Simulation summary

With WC, we obtain for RbScRu2O6 [I-42m] a mean atomic volume of 11.5 Å³ per atom.
Calculations on fluorite-type SrF$_2$ (pressure: 2 GPa) with PBE+D4 yield a mean atomic volume of 16.1 Å³ per atom. Experiment gives SrF2 (Fm-3m) at ambient pressure a volume of 16.26 Å³/atom (diffraction).
With rev-vdW-DF2, we obtain for Li$_2$Mg$_3$F$_8$ [No. 166] a mean atomic volume of 11.4 Å³ per atom.
With PBE, we obtain for Ta$_2$S$_5$ [No. 65] a mean atomic volume of 24.7 Å³ per atom.
Calculations on Ga$_6$P$_2$As$_3$Sb [No. 156] with r²SCAN yield a mean atomic volume of 19.0 Å³ per atom.
With PBE, we obtain for double perovskite Cs$_2$AgAsCl$_6$ [No. 225] (uniaxial [001] strain of -1.2%) a mean atomic volume of 29.4 Å³ per atom.
Calculations on Bi2OTe2 [P4/nmm] with r2SCAN+D3(BJ) yield a mean atomic volume of 28.1 Å³ per atom.
Calculations on delafossite CuAlO$_2$ [No. 166] ((0001) plane strained biaxially by +2.4%) with PBE yield a mean atomic volume of 10.7 Å³ per atom. When unstrained CuAlO2 (R-3m) is measured, the volume is 10.04 Å³/atom (diffraction).
With MACE-MPA-0 (machine-learned potential), we obtain for TaMo$_5$ [No. 65] ((001) plane strained biaxially by +2%) a mean atomic volume of 16.5 Å³ per atom.
With PET-MAD-S 1.6 (machine-learned potential), we obtain for TaWCo6 [P-6m2] a mean atomic volume of 11.4 Å³ per atom.
Calculations on CdI2-type SnSe$_2$ (uniaxial [11$\bar{2}$0] strain of +0.5%) with PBE+D3(BJ) yield a mean atomic volume of 25.6 Å³ per atom. Experiment gives unstrained SnSe2 (P-3m1) a volume of 25.73 Å³/atom (diffraction).
With RPBE, we obtain for HgAgO [No. 216] a mean atomic volume of 18.1 Å³ per atom.
Calculations on AgBiNH [No. 160] with rev-vdW-DF2 yield a mean atomic volume of 15.9 Å³ per atom.
Calculations on CoSe [P63mc] (at 3 GPa) with PBE yield a mean atomic volume of 17.0 Å³ per atom. Experiment gives CoSe (P63/mmc) at ambient pressure a volume of 15.12 Å³/atom (diffraction).
Calculations on W$_3$Ag$_2$ [No. 69] ((100) plane strained biaxially by +1.2%) with PBEsol yield a mean atomic volume of 16.2 Å³ per atom.
With MACE-MPA-0 (machine-learned potential), we obtain for VNiI2F [C2/m] (remark: doubtful: it relaxed to a cell whose proportions differ from the given one's by over 8%) a mean atomic volume of 26.4 Å³ per atom.
With CHGNet 0.3.0 (machine-learned potential), we obtain for NaMnVF$_6$ [No. 102] a mean atomic volume of 13.5 Å³ per atom.
With PBE+D3(BJ), we obtain for GeSiC2 [R3m] (at 3 GPa) a mean atomic volume of 11.6 Å³ per atom.
Calculations on CaMn$_2$As$_2$ [No. 164] ((0001) plane strained biaxially by -1%) with SevenNet-0 (machine-learned potential) yield a mean atomic volume of 19.1 Å³ per atom.
Calculations on MgHgS2 [P4/mmm] with PET-MAD-S 1.6 (machine-learned potential) yield a mean atomic volume of 19.7 Å³ per atom.
With PET-OMAD-S (machine-learned potential), we obtain for In$_4$Al$_2$P$_5$As [No. 6] a mean atomic volume of 24.0 Å³ per atom.
Calculations on B3NPAs [Cm] with GFN1-xTB (tight binding) yield a mean atomic volume of 10.4 Å³ per atom.
With SevenNet-l3i5 (machine-learned potential), we obtain for In3NPAs [P3m1] a mean atomic volume of 23.6 Å³ per atom.
With MACE-MPA-0 (machine-learned potential), we obtain for NaFeAs [No. 129] ((001) plane strained biaxially by -1.2%) a mean atomic volume of 16.5 Å³ per atom.
With PBEsol, we obtain for rock salt TaC (uniaxial [001] strain of +1.5%) a mean atomic volume of 11.1 Å³ per atom. Measurements on unstrained TaC (Fm-3m) find a volume of 11.04 Å³/atom (diffraction).
With PBEsol, we obtain for LuOs$_2$Si$_2$ [No. 139] ((100) plane strained biaxially by +3%) a mean atomic volume of 16.6 Å³ per atom.
With CHGNet 0.3.0 (machine-learned potential), we obtain for RbGeI3 [Pm-3m] (at 1 GPa) a mean atomic volume of 41.2 Å³ per atom. Experiment gives RbGeI3 (Pm-3m) at ambient pressure a volume of 43.07 Å³/atom (diffraction).
With PBE, we obtain for Zn$_6$SSe$_3$Te$_2$ [No. 156] (pressure: 1.5 GPa) a mean atomic volume of 24.2 Å³ per atom.
Calculations on InGa2AsSb2 [Cm] (+2.4% uniaxial strain along [100]) with MACE-MPA-0+D3(BJ) (machine-learned potential) yield a mean atomic volume of 28.9 Å³ per atom.
Calculations on PtPdSi$_2$ [No. 26] with PET-MAD-S 1.6 (machine-learned potential) yield a mean atomic volume of 14.9 Å³ per atom.
Calculations on GeSi$_4$C$_4$Sn [No. 44] ((001) plane strained biaxially by -2%) with GFN1-xTB (tight binding) yield a mean atomic volume of 13.0 Å³ per atom.
With PET-OMAD-S (machine-learned potential), we obtain for CdZn5O6 [Cm] (-2% uniaxial strain along [100]) a mean atomic volume of 12.4 Å³ per atom.